With rMS-RPBEl, we obtain for CaRhAs [P-6m2] a formation energy from the elements of -0.80 eV per atom.
Calculations on LaRh2NiB [P4/mmm, tetragonal] with DFT-PBEsol yield a room-temperature resistivity of 16.4 micro-ohm cm.
Calculations on In2AlGaSe4 [P1, triclinic] with DFT-r2SCAN yield an average ε∞ of 8.420 and a long-wavelength refractive index n∞ averaged over polarisation directions of 2.902.
With HSE06+D3(BJ), we obtain for ZrS2 [R-3m, rhombohedral] (-1.5% (0001) biaxial strain) a calculated electronic band gap of 1.49 eV. In the lab, unstrained ZrS2 (P-3m1) shows a band gap of 1.82 eV.
With SevenNet-0 (machine-learned potential), we obtain for Ta2SbAsO10 [P-4] a V/N of 13.4 A^3/atom.
With PBEsol+DMFT, we obtain for Ti2PdIn [P4/mmm] a calculated electronic band gap of 0.00 eV.
Calculations on AuInTe4 [C2/m, monoclinic] (+1.5% (001) biaxial strain) with DFT-HSE06 yield a V/N of 31.4 A^3/atom.
Calculations on ordered Sr0.5Ca0.5O [I41/amd, tetragonal] with MACE-MPA-0 (machine-learned potential) yield a shear modulus (VRH average) of 63.56 GPa, a Young's modulus E in the Hill approximation of 155.2 GPa, a single-crystal elastic constant C11 of 173.3 GPa, a single-crystal elastic constant C12 of 48.09 GPa, a single-crystal elastic constant C13 of 50.97 GPa and a single-crystal elastic constant C33 of 186.9 GPa.
Calculations on CaPdAl [P4/nmm, tetragonal] with DFT-r2SCAN yield a ρ0λ along c of 33.95 10⁻¹⁶ Ω m².
With PET-OMAD-S (machine-learned potential), we obtain for HfZr3Ge4Sb4 [I4mm] a S-wave velocity of the polycrystalline material of 2.902 km s⁻¹ and a Debye temperature ΘD from the average sound velocity of 349.4 K.
With DFT-PBEsol, we obtain for ordered CdI1.5Cl1.5 [C2, monoclinic] (+3% (001) biaxial strain, out-of-plane dimension fixed) a min. optical phonon freq. at Γ (imag. as negative) of 18.32 1/cm, an average ε∞ of 3.148 and a long-wavelength refractive index n∞ averaged over polarisation directions of 1.774.
With DFT (LDA), we obtain for CoRuAu2 [I-4m2, tetragonal] (lattice parameters set to RuRhAu2 values) a density of electronic states g(E) within roughly 0.2 eV on either side of the Fermi level of 1.132 states/eV per atom, a mean Fermi speed of 2.409 10⁵ m/s, an electron spin polarization in an energy window around EF of -25.65 % and a maximum site-projected spin moment of 1.743 μ_B.
Calculations on arsenopyrite-type IrN2 (+2.4% (010) biaxial strain, out-of-plane dimension fixed) with optB88-vdW yield a calculated minimum direct band gap of 0.878 eV.
With DFT (LDA), we obtain for K2PbGeBr6 [R3, rhombohedral] (remark: doubtful: it relaxed to a cell whose proportions differ from the given one's by over 8%) a bulk modulus of 26 GPa.
Calculations on Ba2CaB2Te2Se4 [P-1, triclinic] with DD-RSH-CAM yield a calculated electronic band gap of 2.49 eV.
With PET-MAD-S 1.6 (machine-learned potential), we obtain for antiperovskite Sc3InN (uniaxial strain ε = -2% along [111]) a V/N of 17.4 A^3/atom. As measured, unstrained Sc3InN (Pm-3m) has a volume of 17.60 Å³/atom (diffraction).
Calculations on Hg6ZnS2Se5 [R3m, rhombohedral] (applied [0001]–[1-100] shear of +3.38%) with PET-MAD-S 1.6 (machine-learned potential) (remark: without LO-TO splitting) yield a maximum zone-center phonon frequency (no LO-TO splitting) of 254 1/cm.
With PET-MAD-S 1.6 (machine-learned potential), we obtain for MgAgGaTe3 [Cm, monoclinic] (remark: without LO-TO splitting) a maximum zone-center phonon frequency (no LO-TO splitting) of 269 1/cm.
With PET-OMAD-S (machine-learned potential), we obtain for Zn2Hg4STe5 [P3m1, trigonal] a V/N of 30.7 A^3/atom.
With DFT-r2SCAN, we obtain for Zr2PtAl3 [P3m1, trigonal] a min. optical phonon freq. at Γ (imag. as negative) of 24.36 1/cm.
With r²SCAN+rVV10, we obtain for Na4GaI2Cl3 [Cm] an excess enthalpy over a mechanical mixture of C2/m Na4GaI5 and C2/m Na4GaCl5 of 29.40 meV atom⁻¹.
Calculations on α-N [Pa-3, cubic] (P = 3 GPa) with r²SCAN+rVV10 yield a V/N of 14.9 A^3/atom.
Calculations on PtTe [R3m, rhombohedral] with DFT-PBEsol yield a density of electronic states g(E) within roughly 0.2 eV on either side of the Fermi level of 0.463 states/eV per atom.
Calculations on Sc2In2AlN5 [R-3m] (at 4.5 GPa) with DFT-r2SCAN yield a min. optical phonon freq. at Γ (imag. as negative) of 100.5 1/cm, a κl,avg (300 K) of 10.23 W m-1 K-1, a κL (⊥ c, 300 K) of 11.54 W m-1 K-1, a κph ∥ c at 300 K of 7.612 W m-1 K-1 and a Tr(κL)/3 at 300 K with zero isotopic mass variance of 10.24 W m-1 K-1.